* Al3InS2Se4 (space group P1): r²SCAN mass per unit volume 3.753 g/cm^3, mean nearest-neighbour distance 2.307 Å, lattice parameter a 6.738 Å, cell length b 6.769 Å, lattice parameter c 7.476 Å, mean Al–neighbor distance (4 nearest neighbors) 2.375 Å
* MnCr2S4 (space group P-1, No. 2): HSEsol (remark: doubtful) computed band-gap energy 1.97 eV
* TiZr2S2Se4 (space group C2/m), +2.25% biaxial strain in the (010) plane, other dimensions held: LDA (remark: doubtful: the gap is so narrow that the bands may be crossed or inverted) computed band-gap energy 0.08 eV
* CsNaAg2Se2 (space group P-3m1, No. 164): HSE06 formation energy -0.76 eV atom⁻¹
* K3OI (space group Pm-3m, No. 221): N12 (remark: without LO-TO splitting) highest optical phonon frequency at Γ 197 1/cm
* LaSF (space group P-6m2, No. 187), fixed LaSeF cell: r²SCAN computed band-gap energy 2.09 eV [measured: unstrained LaSF (P4/nmm): band gap = 2.71 eV (powder, diffuse reflectance)]
* MgHgTe2 (space group P3m1): r2SCAN+rVV10 directional harmonic mean hole mass ⟨1/mh*⟩⁻¹ 0.149 mₑ
* InAuNiSn (space group P3m1, No. 156), under biaxial strain of +0.75% in the (11-20) plane: PBEsol density of states within about 0.2 eV of the Fermi energy 0.515 states/eV per atom, average Fermi velocity 7.448 10⁵ m/s, direction-averaged ωp 6.930 eV, direction-averaged resistivity scaling figure of merit (ρ0λ) 9.014 10⁻¹⁶ Ω m², average in-plane stress (tensile positive) 0.979 GPa
* PtCu4 (space group I4/m, No. 87): PET-OMAD-S (machine-learned potential) bulk modulus K 174 GPa
* BaSr5Mg2Ag4 (space group I4/mmm, No. 139): HISS density of states within about 0.4 eV of the Fermi energy 0.714 states/eV per atom
* In3GaAsBi3 (space group R3m): LDA c44 17.59 GPa, Poisson's ratio from the Hill-averaged bulk and shear moduli 0.320, longitudinal sound speed in the polycrystalline material 3.123 km/s, aggregate shear-wave velocity VS 1.608 km/s, Debye temperature (elastic) 167.6 K
* SrH2PbO2BrCl (space group Cm, No. 8): PBEsol orientationally averaged electronic relative permittivity εr,∞ 3.937, static refractive index n(0) averaged over directions 1.984
* Al3As2Bi (space group Imm2, No. 44), fixed Al3As2Sb cell: DD-RSH-CAM computed Eg^dir 1.177 eV
* CaMnF6 (space group R-3m, No. 166): PBEsol mean atomic volume 11.5 Å3/atom
* TiAuZnGa (space group Pmmm, No. 47): PBEsol (remark: without LO-TO splitting) highest optical phonon frequency at Γ 268 1/cm
* AgCuCdSnSeS3 (space group P1, No. 1), under biaxial strain of +3% in the (010) plane: PET-MAD-S 1.6 (machine-learned potential) (remark: without LO-TO splitting) highest optical phonon frequency at Γ 296 1/cm